crystal & space group & case & functional & remark & maximum zone-center phonon frequency (no LO-TO splitting) [1/cm] & measured \\
\hline
Zn$_{2}$SeTe & P3m1, #156 & +0.75% biaxial strain parallel to (11$\bar{2}$0) & DFT-PBE & without LO-TO splitting & 193 & - \\
Nb$_{4}$AsP$_{3}$ & Cm, #8 & - & MACE-MPA-0 (machine-learned potential) & without LO-TO splitting & 293 & - \\
Al$_{3}$As$_{2}$Sb & P3m1, #156 & using the Ga$_{3}$As$_{2}$Sb cell parameters & PET-MAD-S 1.6 (machine-learned potential) & without LO-TO splitting & 371 & - \\
PdPtSi & P$\bar{6}$2m, #189 & - & DFT-PBE & without LO-TO splitting & 375 & - \\
SrMgTi2O6 & P4mm & - & DFT-PBEsol & without LO-TO splitting & 798 & - \\
Ge$_{2}$ZrNbO$_{6}$ & P4/mmm, #123 & - & SevenNet-0 (machine-learned potential) & without LO-TO splitting & 762 & - \\
InAlPAs & R3m, #160 & using the InGaPAs cell parameters & GFN1-xTB (tight binding) & without LO-TO splitting & 355 & - \\
CuZn$_{2}$O$_{3}$ & I$\bar{4}$m2, #119 & - & MACE-MPA-0 (machine-learned potential) & without LO-TO splitting & 473 & - \\
platinum dialuminide & I4/mmm, #139 & - & PW91 & without LO-TO splitting & 432 & - \\
Cd$_{3}$Hg$_{3}$Zn$_{2}$Se$_{8}$ & Cmm2, #35 & +2.4% biaxial strain parallel to (001) & PET-OMat-S (machine-learned potential) & without LO-TO splitting & 185 & - \\
AgLiClBr & P3m1, #156 & +3% equibiaxial strain in (10$\bar{1}$0), other strain components zero & DFT-PBE & doubtful; without LO-TO splitting & 240 & - \\
GeSi$_{3}$ & Pmn2$_{1}$, #31 & - & Tersoff (force field) & without LO-TO splitting & 524 & Si0.75Ge0.25 (diamond-type random alloy, Fd-3m): highest zone-centre phonon = 502 cm⁻¹ (film, 300 K, Raman scattering) \\
Al$_{4}$As$_{3}$Sb & R3m, #160 & - & GFN1-xTB (tight binding) & without LO-TO splitting & 404 & - \\
germanium(II) iodide & - & 2D form & DFT-PBEsol & without LO-TO splitting & 182 & - \\
MgCd$_{2}$SSe$_{2}$ & Imm2, #44 & - & PET-OMat-S (machine-learned potential) & without LO-TO splitting & 310 & - \\
Pb$_{2}$HfTiO$_{6}$ & P4mm, #99 & - & DFT-PBEsol & without LO-TO splitting & 777 & - \\